1. V2Se3 (C2/m, monoclinic): r²SCAN+D3(BJ) lattice constant a 13.01 Å, lattice constant b 3.196 Å, lattice constant c 11.35 Å, density 5.808 g/cm³, mean distance to the nearest neighbour 2.456 Å, β of the conventional cell 124.8 °
2. La4FeCuCo2Ge8 (Cm, monoclinic), biaxially strained by -4.5% in the (001) plane: DFT (r2SCAN) lattice constant a 8.276 Å, lattice constant b 8.105 Å, lattice constant c 9.024 Å, density 7.744 g/cm³, mean distance to the nearest neighbour 2.550 Å, shortest distance from La to its first shell of neighbours 3.091 Å
3. NbMo3S8 (Imm2, orthorhombic): r²SCAN+D3(BJ) lattice constant a 3.215 Å, lattice constant b 24.37 Å, lattice constant c 5.571 Å, density 4.849 g/cm³, mean distance to the nearest neighbour 2.410 Å
4. In2NiFeF7 (Imm2): PBE+U lattice constant a 7.693 Å, lattice constant b 10.66 Å, lattice constant c 8.418 Å
5. TaPt6Pb (Amm2, orthorhombic), biaxially strained by +1% in the (100) plane: DFT (r2SCAN) lattice constant a 7.905 Å, lattice constant b 5.760 Å, lattice constant c 17.53 Å, density 19.45 g/cm³, mean distance to the nearest neighbour 2.753 Å, shortest distance from Pt to its first shell of neighbours 2.700 Å
6. KNaSrCaI6 (R3, rhombohedral), uniaxial strain ∥ [11-20]: +1%: DFT (PBEsol) lattice constant a 8.239 Å, lattice constant c 21.53 Å, density 3.719 g/cm³, mean distance to the nearest neighbour 3.165 Å, shortest distance from K to its first shell of neighbours 3.390 Å, longest distance from K to its first shell of neighbours 3.584 Å
7. Mg2TaN3 (C2/c): hybrid DFT (HSE06) lattice constant a 9.450 Å, lattice constant b 6.153 Å, lattice constant c 5.672 Å, density 6.160 g/cm³, mean distance to the nearest neighbour 2.005 Å, β of the conventional cell 117.4 °
8. 21H-silicon carbide, biaxially strained by -1% in the (0001) plane: hybrid DFT (HSE06) lattice constant a 3.043 Å, lattice constant c 52.88 Å, density 3.297 g/cm³, mean distance to the nearest neighbour 1.868 Å, shortest distance from C to its first shell of neighbours 1.867 Å, longest distance from C to its first shell of neighbours 1.887 Å [experimental value: unstrained SiC (moissanite, P63mc): density = 3.22 g/cm³ (synthetic); unstrained SiC (α, 19-layer, P3m1): a = 3.073, c = 47.75 Å]
9. La2NiPtO6 (C2/m, monoclinic), parallel (FM) spin order: DFT (PBEsol) lattice constant a 9.635 Å, lattice constant b 5.445 Å, lattice constant c 5.657 Å, density 8.613 g/cm³, mean distance to the nearest neighbour 2.081 Å
10. ZrFeGa (P-62m, hexagonal): DFT (r2SCAN) lattice constant a 6.999 Å, lattice constant c 3.255 Å, density 7.820 g/cm³, mean distance to the nearest neighbour 2.571 Å
11. La3TiAl2O9 (P-3m1, trigonal), biaxially strained by -1.5% in the (11-20) plane: DFT (r2SCAN) lattice constant a 5.389 Å, lattice constant c 6.548 Å, density 6.584 g/cm³, mean distance to the nearest neighbour 2.037 Å, shortest distance from Al to its first shell of neighbours 1.853 Å, longest distance from Al to its first shell of neighbours 1.901 Å
12. Zn4S2SeTe (Pm, monoclinic), biaxially strained by -0.8% in the (001) plane: hybrid DFT (HSE06) lattice constant a 6.529 Å, lattice constant b 3.979 Å, lattice constant c 6.988 Å, density 4.868 g/cm³, mean distance to the nearest neighbour 2.395 Å, shortest distance from Se to its first shell of neighbours 2.419 Å
13. C4H8N3O4As (P1, triclinic), at a pressure of 2 GPa: r²SCAN+D3(BJ) lattice constant a 4.533 Å, lattice constant c 6.534 Å, density 2.261 g/cm³, mean distance to the nearest neighbour 1.170 Å, shortest distance from As to its first shell of neighbours 1.489 Å, longest distance from As to its first shell of neighbours 1.726 Å
14. LaCoGe3 (I4mm, tetragonal): DFT (r2SCAN) lattice constant a 4.338 Å, lattice constant c 9.845 Å, density 7.452 g/cm³, mean distance to the nearest neighbour 2.486 Å, shortest distance from Co to its first shell of neighbours 2.292 Å, longest distance from Co to its first shell of neighbours 2.353 Å [experimental value: a = 4.351, c = 9.872 Å (tetragonal BaNiSn3 type, 300 K, powder X-ray diffraction)]
15. Ge2Si3C7 (Amm2, orthorhombic): r²SCAN+rVV10 lattice constant a 6.723 Å, lattice constant b 2.923 Å, lattice constant c 16.49 Å, density 3.214 g/cm³, mean distance to the nearest neighbour 1.621 Å, shortest distance from Ge to its first shell of neighbours 1.782 Å
16. C6H2F4O2 (P2_1/c, monoclinic), biaxially strained by +2% in the (010) plane: r²SCAN+D3(BJ) lattice constant a 6.675 Å, lattice constant b 4.592 Å, lattice constant c 10.17 Å, density 2.052 g/cm³, mean distance to the nearest neighbour 1.239 Å, shortest distance from F to its first shell of neighbours 1.338 Å
17. C10H18Br2N4S2Sn (P-1, triclinic), at a pressure of 1.5 GPa: r²SCAN+D3(BJ) lattice constant a 6.676 Å, lattice constant b 7.051 Å, lattice constant c 8.426 Å, density 2.372 g/cm³, mean distance to the nearest neighbour 1.212 Å, shortest distance from C to its first shell of neighbours 1.072 Å [experimental value: C10H18Br2N4S2Sn (P-1): a = 8.641, b = 7.236, c = 7.337 Å (293 K, X-ray diffraction, on the paper's own axes)]
18. Mg2MnN3 (P-1), -1% uniaxial strain along [001]: DFT (PBEsol) lattice constant a 5.174 Å, lattice constant b 5.315 Å, lattice constant c 5.842 Å, density 3.460 g/cm³, mean distance to the nearest neighbour 1.843 Å, shortest distance from N to its first shell of neighbours 1.678 Å
19. Mo2Co3 (P3m1, trigonal), at a pressure of 12 GPa: DFT (PBEsol) lattice constant a 2.594 Å, lattice constant c 20.37 Å, density 10.32 g/cm³, mean distance to the nearest neighbour 2.463 Å, mean distance from the Co site to its 12 nearest neighbours 2.530 Å
20. WCr4 (I4/m): DFT (r2SCAN) lattice constant a 6.497 Å, lattice constant c 2.910 Å, density 10.59 g/cm³, mean distance to the nearest neighbour 2.486 Å
21. CuAs2O6 (P-1, triclinic), uniaxial strain ∥ [010]: -1.6%: HSE06+D3 lattice constant a 4.699 Å, lattice constant b 5.023 Å, lattice constant c 5.457 Å, density 4.069 g/cm³, mean distance to the nearest neighbour 1.731 Å, shortest distance from Cu to its first shell of neighbours 1.890 Å
22. Hf2Pt2Co2ZnGa (P-4m2), at 1.5 GPa: DFT (PBEsol) lattice constant a 4.398 Å, lattice constant c 6.098 Å, density 14.08 g/cm³, mean distance to the nearest neighbour 2.674 Å, shortest distance from Hf to its first shell of neighbours 2.672 Å, longest distance from Hf to its first shell of neighbours 2.680 Å
23. C30H20 (P-1): HSE06+D3 lattice constant a 9.254 Å, lattice constant b 10.89 Å, lattice constant c 10.84 Å, density 1.280 g/cm³, mean distance to the nearest neighbour 1.145 Å, shortest distance from H to its first shell of neighbours 1.081 Å
24. H8NC3Cl (P2_1/c, monoclinic), uniaxial strain ∥ [010]: +2.4%: DFT (r2SCAN) lattice constant a 5.219 Å, lattice constant b 15.33 Å, lattice constant c 7.467 Å, density 1.246 g/cm³, mean distance to the nearest neighbour 1.157 Å, shortest distance from H to its first shell of neighbours 1.040 Å [experimental value: H8NC3Cl (P21/c): a = 5.255 Å (single crystal, 293 K, single-crystal X-ray diffraction, on the paper's own axes)]
25. Pd6CuAuIn2 (P-1, triclinic), biaxially strained by -0.8% in the (001) plane: DFT (r2SCAN) lattice constant a 4.687 Å, lattice constant b 7.576 Å, lattice constant c 9.521 Å, density 11.99 g/cm³, mean distance to the nearest neighbour 2.705 Å, shortest distance from Cu to its first shell of neighbours 2.673 Å
26. Ta2Mn (I4/mmm, tetragonal): DFT (r2SCAN) lattice constant a 3.090 Å, lattice constant c 9.739 Å, density 14.89 g/cm³, mean distance to the nearest neighbour 2.654 Å
27. Mg2CdZnTe4 (Cm, monoclinic): DFT (PBEsol) lattice constant a 16.62 Å, lattice constant b 4.478 Å, lattice constant c 7.773 Å, density 4.777 g/cm³, mean distance to the nearest neighbour 2.708 Å, β of the conventional cell 117.7 °
28. Rh5Al3 (Cmmm): DFT (r2SCAN) lattice constant a 6.374 Å, lattice constant b 8.288 Å, lattice constant c 4.094 Å, density 9.145 g/cm³, mean distance to the nearest neighbour 2.562 Å, shortest distance from Rh to its first shell of neighbours 2.500 Å
29. LuCoGa5 (P4/mmm, tetragonal), uniaxial strain ∥ [110]: -0.8%: DFT (r2SCAN) lattice constant a 4.136 Å, lattice constant c 6.684 Å, density 8.463 g/cm³, mean distance to the nearest neighbour 2.567 Å, shortest distance from Ga to its first shell of neighbours 2.430 Å, longest distance from Ga to its first shell of neighbours 2.940 Å [experimental value: unstrained LuCoGa5 (HoCoGa5-type tetragonal, P4/mmm): a = 4.184, c = 6.718 Å (single crystal)]
30. W2B3 (Imm2): DFT (r2SCAN) lattice constant a 3.037 Å, lattice constant b 3.084 Å, lattice constant c 10.38 Å, density 13.67 g/cm³, mean distance to the nearest neighbour 1.986 Å, shortest distance from W to its first shell of neighbours 2.253 Å
31. Sn2PtS6 (P-3m1, trigonal): r²SCAN+rVV10 lattice constant a 3.621 Å, lattice constant c 17.11 Å, density 5.341 g/cm³, mean distance to the nearest neighbour 2.509 Å
32. CrZn3Se4 (P-43m, cubic), in the ferromagnetic phase: DFT (PBEsol) lattice constant a 5.629 Å, density 5.252 g/cm³, mean distance to the nearest neighbour 2.477 Å